Calculated properties

1. MnO4S (No. 63): GW (G₀W₀@r2SCAN) theoretical direct band gap 7.40 eV, theoretical E_g (with SOC) 7.11 eV, quasiparticle renormalization factor Z at the VBM 0.78, Z_CBM 0.83
2. CsTe3ThTl (No. 11): r2SCAN+rVV10 principal EFG component V_zz at the Th site -8.23 ×10²¹ V/m², Th quadrupolar asymmetry parameter η_Q 0.75, magnitude of C_Q(Th) 619 MHz, highest pure quadrupole resonance frequency of thorium 171 MHz
3. CuKPaS4 (No. 11): r²SCAN Im ε_inter at ħω = 0.5 eV 0.00, Im ε_inter at ħω = 0.75 eV 0.48, Im ε_inter at ħω = 1 eV 3.1, Im ε_inter at ħω = 1.25 eV 2.8, Im ε_inter at ħω = 1.5 eV 4.7, Im ε_inter at ħω = 2 eV 11
4. Fe2O9Sr3W (No. 12): r2SCAN+U mean Bader atomic volume of strontium 15.7 Å^3, mean Bader atomic volume of iron 7.4 Å^3, mean Bader atomic volume of tungsten 8.3 Å^3, mean Bader atomic volume of oxygen 12.7 Å^3
5. AsBaMoO6 (No. 149): r2SCAN+U mean atomic volume 14.5 Å^3/atom
6. Cs3CuS9Te (No. 64): r2SCAN+rVV10 mean atomic volume 29.2 Å^3/atom; vs experiment: volume 29.61 Å³/atom (diffraction)
7. As4Fe3Pd (No. 6): r²SCAN ΔE_f -0.12 eV/atom
8. Nb6MoRu3 (P21/m): r²SCAN Nb 4d orbital occupancy per atom 4.1, barycentre of the filled part of the Nb 4d band referenced to the Fermi energy -2.68 eV, Mo 4d orbital occupancy per atom 5.3, barycentre of the filled part of the Mo 4d band referenced to the Fermi energy -2.39 eV, Ru 4d orbital occupancy per atom 7.2, barycentre of the filled part of the Ru 4d band referenced to the Fermi energy -3.17 eV
9. F6MoY (No. 148): r2SCAN+U B/G 0.43, longitudinal wave velocity 2.63 km/s, speed of sound (transverse waves) 1.98 km/s, average sound speed v_avg 2.12 km/s, θ_D 242 K, minimum lattice thermal conductivity 0.54 W/m·K
10. NiO6V2 (No. 136): r2SCAN+U ab-plane effective electron mass 2.6 m_e, electron effective mass along c 1.0 m_e
11. FeNi4Y (No. 65): r2SCAN + SOC magnetocrystalline anisotropy K 0.39 MJ/m³, magnetic anisotropy energy (MAE) 0.067 meV per magnetic atom, anisotropy field 1.6 T, magnetic hardness parameter κ 1.11, theoretical (BH)_max 80 kJ/m³, spin contribution to the magnetization 0.63 T; vs experiment: FeNi4Y (alloy, P6/mmm): saturation moment per atom 0.6667 μB (4 K, magnetometry up to 21 kOe)
12. Ag4GeSn3Sr2 (No. 115): r²SCAN Ge 4s orbital occupancy per atom 1.7, barycentre of the filled part of the Ge 4s band referenced to the Fermi energy -8.00 eV, Ge 4p orbital occupancy per atom 3.1, barycentre of the filled part of the Ge 4p band referenced to the Fermi energy -2.62 eV